LuGaO3 [I4/mcm] by HSE06@PBE → theoretical band-gap energy 5.3 eV
ClIn₃O₄ [P4/mmm, No. 123], on the lattice of Y3O4Cl by GGA-PBEsol → mean nearest-neighbour distance 2.305 Å, mean first-shell distance at the In site 2.218 Å
Cs2AuAgCl6 [Fm-3m] by PET-OMat-S (machine-learned potential) → mean atomic volume 28 Å³ per atom [lab value: volume 28.53 Å³/atom (diffraction)]
Mg3Hg3Se5S [Cm], +1.5% biaxial strain in the (001) plane by GGA-PBE → E_strain 3.178 meV atom⁻¹, average of the two in-plane principal stresses (tension taken as positive) 1.214 GPa
rutile O₂Rh, on the lattice of RuO2 by GGA-PBEsol → density of states N(E) averaged over approximately EF ± 0.2 eV 0.598 states/eV per atom, orientationally averaged unscreened plasma frequency 3.735 eV, Drude ħω_p (ab-plane component) 3.883 eV, ħω_p,c 3.420 eV, direction-averaged ρλ 11.04 10⁻¹⁶ Ω m², basal-plane resistivity scaling figure of merit (ρ0λ) 10.74 10⁻¹⁶ Ω m²
Sb₂Te₃, 2D slab, -1.5% biaxial strain in its plane by GGA-PBEsol → lowest zone-center optical phonon frequency (negative if imaginary) 48.50 cm-1
zirconium titanium nitride (ZrTi₅N₆) [C2/m, No. 12], -2% biaxial strain in the (001) plane by r²SCAN → mean atomic volume 10 Å³ per atom
As₂Cl₂PtZr [P2/m, No. 10], at 3 GPa by r2SCAN+D3(BJ) → unit-cell parameter a 5.980 Å, length of lattice vector b 3.814 Å, c 6.262 Å, mass density 6.790 g cm⁻³, mean nearest-neighbour distance 2.467 Å, shortest Cl–neighbor distance in the first coordination shell 2.478 Å
C₂Hf₂SiZr [P3m1, No. 156], -3.6% biaxial strain in the (0001) plane, other dimensions held by GGA-PBE → density of states N(E) averaged over approximately EF ± 0.2 eV 0.238 states/eV per atom
hafnium oxide (HfO₂) [P4₂/nmc, No. 137] by PET-OMAD-S (machine-learned potential) (remark: without LO-TO splitting) → highest-frequency Γ mode without LO–TO splitting 654 cm-1 [lab value: HfO2 (P21/c): highest zone-centre phonon 773 cm⁻¹ (Raman scattering)]
Bi₂Ca₄NP [Amm2, No. 38] by r²SCAN → mass density 4.878 g cm⁻³, mean nearest-neighbour distance 2.730 Å, unit-cell parameter a 5.454 Å, length of lattice vector b 3.834 Å, c 20.29 Å, mean first-shell distance at the Ca site 2.671 Å
In4GaAlN6 [P3m1] by GGA-PBE → hole conductivity effective mass (directional harmonic mean) 0.177 m₀
BiSb5Te6 [P3m1], -0.5% uniaxial strain along [11-20] by PET-OMAD-S+D3(BJ) (machine-learned potential) → mean atomic volume 30 Å³ per atom
GeNi₂Pt₂Si₃ [Pm, No. 6] by rSCAN (remark: doubtful: it includes the strain energy of another functional's geometry) → E_f -0.5 eV atom⁻¹
blue gold (AuIn₂) by LDA (remark: doubtful) → mass density 10.45 g cm⁻³ [lab value: density 10.3 g/cm³]
cobalt copper silicide (CoCuSi₄) [R3̄m, No. 166], +1.5% biaxial strain in the (0001) plane by GGA-PBEsol → (0001) out-of-plane strain -1.187 %
W-Ta-Fe compound WTaFe₂ [Fm3̄m, No. 225] by GGA-PBEsol → mass density 14.63 g cm⁻³, mean nearest-neighbour distance 2.599 Å, unit-cell parameter a 6.003 Å, mean bond length between the W site and its 8 nearest neighbours 2.599 Å
Ta-Mo-Co-Ni compound TaMoCo₃Ni₃ [Pm, No. 6] by PET-OMat-S (machine-learned potential) → E_f -0.2 eV atom⁻¹
Re₂Se₃Te [P3m1, No. 156], at 4 GPa by rev-vdW-DF2 → density of states N(E) averaged over approximately EF ± 0.2 eV 0.813 states/eV per atom
cubic CV, at 20 GPa by GGA-PBEsol (remark: without LO-TO splitting) → highest-frequency Γ mode without LO–TO splitting 634 cm-1
zinc oxide (ZnO), 2D slab, +3% biaxial strain in its plane by rigid-ion Morse (force field) → E_strain 34.55 meV atom⁻¹, average in-plane stress σ2D (+ tensile, − compressive) 4.231 N/m
Mn-Co-Ni compound Mn₃CoNi₄ [Cmmm, No. 65], -0.8% biaxial strain in the (001) plane by GGA-PBE (remark: doubtful) → net spin moment 1.8 Bohr magnetons per atom
As₂GaIn₂N [P3m1, No. 156] by PET-OMAD-S (machine-learned potential) (remark: doubtful: the cell is unstable against strain in DFT) → C11 38.17 GPa, C12 94.97 GPa, C13 46.94 GPa, C33 144.5 GPa, C44 24.26 GPa
wurtzite SiGe [P63mc] by GFN1-xTB (tight binding) → theoretical direct gap Eg,dir 1.044 eV